formula; space group; method; result; lab value
C15H13Cl4N3Zn; Imm2; r2SCAN+rVV10; "N 2p electron count per atom (filled states) 3.4; occupied N 2p band centre relative to the VBM -5.71 eV; H 1s electron count per atom (filled states) 0.6; occupied H 1s band centre relative to the VBM -6.11 eV; Zn 3d electron count per atom (filled states) 10; occupied Zn 3d band centre relative to the VBM -4.76 eV"; -
Hf2Nb3P2; C2/m; r2SCAN meta-GGA; "distance between the nearest niobium and phosphorus atoms 2.54 Å; distance between the nearest hafnium and phosphorus atoms 2.70 Å"; -
Sc3Pt; Pnma; r2SCAN meta-GGA; electronic DOS at the Fermi energy 1.11 per eV per atom; -
RbNiIrCl6; P312; HSE06 hybrid DFT; theoretical energy band gap 3.60 eV; -
Cs3Pb2I2Cl5; I4/mmm; r2SCAN+rVV10; "E_hull 7 meV per atom; cohesive energy per atom 3.24 eV/atom; D_calc 4.37 g/cm3; formation enthalpy with spin-orbit coupling -1.689 eV/atom"; -
Ca3AlP3; P-1; r2SCAN+rVV10 shifted to the HSE06 gap; "n∞ 2.66; electronic contribution to the dielectric constant 7.05; index of refraction at 589 nm 2.99; static electronic birefringence 0.104; Δn(589 nm) 0.207; direct absorption onset at α = 1 μm⁻¹ 2.56 eV"; -
Hf5Sn2C3; R-3m; r2SCAN meta-GGA; ρλ along the worst axis 35.8 ×10⁻¹⁶ Ω m²; -
NiAuS2; P63/mmc; r2SCAN with spin–orbit coupling; "magnetocrystalline anisotropy energy per unit volume -0.50 MJ/m³; E_MCA -0.22 meV per magnetic atom"; -
Ca6GeSi2; Immm; r2SCAN meta-GGA; "average Bader volume of Ca 17.6 Å³; average Bader volume of Ge 54.7 Å³; average Bader volume of Si 40.4 Å³"; -
Ba2Mg5In3; P-4m2; r2SCAN meta-GGA; "interband contribution to ε2 at 3 eV 11; interband contribution to ε2 at 5 eV 2.6"; -
KTlSeO3; P-3m1; r2SCAN meta-GGA; "Se 4p electron count per atom (filled states) 2.2; occupied Se 4p band centre relative to the VBM -4.87 eV; O 2p electron count per atom (filled states) 4.9; occupied O 2p band centre relative to the VBM -2.46 eV"; -
LiGa4I5; I4; r2SCAN+rVV10; "average Bader charge of Li 0.91 e; average Bader charge of Ga 0.55 e; average Bader charge of I -0.62 e"; -
Sc4TiPd5; P4/mmm; r2SCAN meta-GGA; site-projected magnetic moment of Ti 0.60 μB; -
ScFe2In; Pmma; r2SCAN meta-GGA; "distance between nearest iron atoms 2.43 Å; distance between the nearest scandium and iron atoms 2.64 Å; distance between the nearest iron and indium atoms 2.75 Å"; -
Li2ZrTeO6; R3; HSE06 hybrid DFT; theoretical energy band gap 4.86 eV; band gap = 4.06 eV
C16H10Cu3N7S3; P1; r2SCAN+rVV10; "H 1s electron count per atom (filled states) 0.6; occupied H 1s band centre relative to the VBM -7.58 eV; S 3p electron count per atom (filled states) 4.4; occupied S 3p band centre relative to the VBM -4.31 eV"; -